We ran r2SCAN+rVV10 shifted to the HSE06 gap on BaCuInSe3 (space group Cmcm) and found that its long-wavelength refractive index is 2.95, its high-frequency dielectric constant is 8.72, its refractive index at 589 nm is 3.26, its birefringence Δn at long wavelengths is 0.022, its double refraction for 589 nm light is 0.634 and its photon energy hν at the 1 per micron onset of direct absorption is 0.96 eV.
We ran r2SCAN+U on Sr3ZnCoO6 (space group C2/c) (remark: One compound that might be among its lowest competing phases, Sr5Co4O12 (from the Materials Project, space group P-3c1, with 126 atoms in its primitive cell), went uncalculated, so the energy above the hull may be too low) and found that its energy above the convex hull is 0.0 meV/atom.
When SrIr2Al2 (space group P4/nmm) is calculated with r²SCAN, the optical reflectivity R at 450 nm is 55 %, the optical reflectivity R at 550 nm is 56 %, the optical reflectivity R at 633 nm is 56 % and the optical reflectivity R at 650 nm is 55 %.
We ran r²SCAN on La6CoIn2N (space group P-1) and found that its E_form is -0.6 eV/atom.
When Y3Sc4Rh4 (space group Immm) is calculated with r²SCAN, the Y-4d N(EF) per eV per Y atom is 0.60, the Sc-3d N(EF) per eV per Sc atom is 0.78 and the Rh-4d N(EF) per eV per Rh atom is 0.19.
When CsHoSnCl6 (space group P312) is calculated with r2SCAN+rVV10, the E_form is -2.1 eV/atom.
We ran r²SCAN on Y8NSe3S3 (space group R-3m) and found that its minimum Y–N interatomic distance is 2.48 angstrom, its minimum Y–S interatomic distance is 2.69 angstrom and its minimum Y–Se interatomic distance is 2.87 angstrom.
We ran r2SCAN+rVV10 shifted to the HSE06 gap on RbScSe4 (space group P4/nbm) and found that its calculated onset–gap separation (E_onset − E_gap) is 1.38 eV, its photon energy hν at the 10 per micron onset of direct absorption is 2.39 eV, its coefficient of direct absorption for 589 nm light is 0.012 per μm and its ideal solar conversion efficiency of a 0.5 micron thick PV cell without phonon-assisted absorption is 4.9 %.
When LaThN2I (space group P21/m) is calculated with r2SCAN+rVV10, the effective mass of holes in the b direction is 0.66 m₀ and the effective hole mass along the crystallographic c axis is 2.6 m₀.
We ran r²SCAN on Sc2RuPdGa4 (space group Amm2) and found that its wavelength of the dip in R(λ) is 540 nm and its reflectance at the dip is 46 %.
When Y3Pd2Al4 (space group C2/m) is calculated with r²SCAN, the elastic stiffness constant C11 is 151 GPa, the elastic stiffness constant C12 is 70.3 GPa, the elastic stiffness constant C13 is 41.0 GPa, the elastic stiffness constant C22 is 158 GPa, the elastic stiffness constant C23 is 68.2 GPa and the elastic stiffness constant C33 is 134 GPa.
We ran r²SCAN on La2NiIr2 (space group Immm) and found that its calculated bandgap is 0.0 eV.